Calculated properties

Au3Cd4 (I4/mmm)
functional: HSE06 hybrid DFT
E_form: -0.1 eV atom⁻¹

GdSH (P4/nmm), at 6 GPa
functional: HSE06 hybrid DFT
calculated bandgap: 0.0 eV

BaV3O8 (C2/m)
functional: DFT (PBEsol)
E_form: -2.6 eV atom⁻¹

Y2RuZnC (P4/mmm), -2% (100) biaxial strain
functional: PET-OMat-S (machine-learned potential)
E_strain: 15.70 meV per atom
average in-plane normal stress (+ tensile, − compressive): -6.855 GPa

full-Heusler ZrNi2Sn
functional: WC
E_form: -0.5 eV atom⁻¹

C26H10N4Se4 (P-1)
functional: r2SCAN+rVV10
hole conductivity effective mass (directional harmonic mean): 1.831 m0

cesium lead iodide (CsPbI3) (Cmcm)
functional: MACE-MPA-0 (machine-learned potential)
E_form: -1.2 eV atom⁻¹
lab value: CsPbI3 (Pnma): formation enthalpy -538.9 kJ/mol (solution calorimetry in DMSO)

Ti3Pd3Ge2Si (Imm2)
functional: r2SCAN meta-GGA
V/N: 17 Å³/atom

Ru2CuAl6 (C2/c), -0.5% strain applied along the [010] axis
functional: HSE06 hybrid DFT
V/N: 16 Å³/atom

HfPdNi2Si4 (Pm), +1.2% strain applied along the [001] axis
functional: PET-OMat-S (machine-learned potential)
V/N: 14 Å³/atom

Na3CrH6 (C2/m), -1.5% biaxial strain in the (001) plane
functional: HSE06 hybrid DFT
highest spin magnetic moment among all atomic sites: 2.983 μ_B
median of the energy distribution of optical transitions: 7.843 eV
E_strain: 1.172 meV per atom
average in-plane normal stress (+ tensile, − compressive): -1.010 GPa

MgHg4Se2Te3 (I-4m2)
functional: DFT (PBEsol)
lowest zone-center optical phonon frequency (negative if imaginary): 18.66 1/cm